rhombohedral Li$_2$Ni$_3$SbO$_8$ [R$\bar{3}$m], +4.5% biaxial strain in the (0001) plane by DFT-PBEsol -> near-Fermi-level density of states (DOS, window half-width ≈ 0.4 eV) 0.412 states/eV per atom, spin polarisation near the Fermi level 86.57 %, largest single-site spin moment (m$_{max}$) 0.737 μ_B, strain energy per atom 25.90 meV atom⁻¹, average in-plane normal stress (+ tensile, − compressive) 9.070 GPa
rhombohedral YBiAl$_2$O$_6$ [R32] by DFT-PBEsol (remark: doubtful: it includes the strain energy of another functional's geometry) -> E$_f$ -2.84 eV/atom
hexagonal Co$_2$Te$_3$O$_9$ [P6$_3$/m] by PBE+U -> E$_f$ -1.34 eV/atom
SrZrO3 [Amm2] by DFT-PBE -> E$_f$ -3.28 eV/atom [measured: SrZrO3 (orthorhombic perovskite, Pnma): formation enthalpy -1768 kJ/mol (powder, 298.15 K, emf third-law analysis combined with binary oxide data)]